Simulation summary

Formula & Symmetry & System & experiment & Functional & Compression modulus [GPa] \\
\hline
zinc-blende InP & - & - & bulk modulus = 71 GPa (from measured elastic constants) & PET-OMat-S (machine-learned potential) & 58 \\
monoclinic Al₃ScO₆ & Pm & - & - & MACE-MPA-0 (machine-learned potential) & 139 \\
C15 Laves phase Pd₂Ba & - & - & - & DFT (PBEsol) & 90 \\
tetragonal AlFeLa₂O₆ & P4/mmm & - & - & SevenNet-0 (machine-learned potential) & 177 \\
hexagonal MoSeTe & P6₃mc & - & - & rev-vdW-DF2 & 46 \\
monoclinic Pt₃CoSi₄ & Pm & - & - & DFT (PBE) & 179 \\
rhombohedral In₄Se₃S & R3m & - & - & PET-OMat-S+D3(BJ) (machine-learned potential) & 25 \\
rhombohedral PbSn₂Si₂ & R3m & - & - & SevenNet-0 (machine-learned potential) & 48 \\
rhombohedral AlGa₄N₅ & R-3m & - & - & PET-MAD-S 1.6 (machine-learned potential) & 251 \\
cubic In₄Pt & Im-3m & - & - & DFT (PBEsol) & 70 \\
tetragonal SnTiSr₂O₆ & P4/mmm & keeping the Ba₂TiSnO₆ lattice & - & DFT (PBE) & 120 \\
tetragonal In₂PAs & P-4m2 & - & - & DFT (PBE) & 53 \\